Simulation summary

Compound	Space group	System	Method	Remark	Total magnetic moment per atom [Bohr magnetons per atom]	experimental value
Ca<sub>2</sub>LaIrO<sub>6</sub>	#148	-	DFT (PBE)	-	0.20	-
MoIrSe<sub>2</sub>Te<sub>2</sub>	#10	-	DFT (PBE)	-	0.15	-
Pb<sub>2</sub>NiNb<sub>2</sub>O<sub>8</sub>	#11	-	DFT (r2SCAN)	-	0.15	-
PdCo	#166	-1.5% biaxial strain in the (0001) plane	AM05	not the ground state	0.00	unstrained PdCo (alloy, Fm-3m): saturation moment per atom 1.165 μB (magnetic induction)
Ti<sub>3</sub>CrN<sub>4</sub>	#12	-	DFT (PBEsol)	-	0.13	-
Pd<sub>2</sub>FeNiO<sub>4</sub>	#12	-	DFT (r2SCAN)	-	0.73	-
Fe<sub>4</sub>PtNi<sub>3</sub>	#12	-	DFT (PBEsol)	-	1.59	-
CoCaCr<sub>4</sub>O<sub>8</sub>	#216	-	mBJ	not the ground state	1.07	-
Li<sub>4</sub>NbCu<sub>3</sub>O<sub>8</sub>	#12	+4.5% biaxial strain in the (001) plane, other dimensions held	DFT (PBEsol)	doubtful	0.18	-
Mn<sub>3</sub>Sn	#194	spins ferromagnetic	DFT (PBE)	-	1.31	-
MnPdCo<sub>2</sub>	#99	-	DFT (PBE)	-	1.75	-
FePS3	C2/m	+2.25% biaxial strain in the (001) plane	DFT (LDA)	-	0.80	-
orthorhombic Na2FeGaF7	#74	-	DFT (r2SCAN)	-	0.00	-
ZnCo2Mn2O8	C2	-	PBE+U	-	0.54	-
Na<sub>2</sub>CoFeF<sub>6</sub>	#12	-	DFT (PBEsol)	-	0.70	-
iron(II) iodide	-	atomically thin sheet, -2.4% biaxial strain in its plane	PW91	-	1.33	-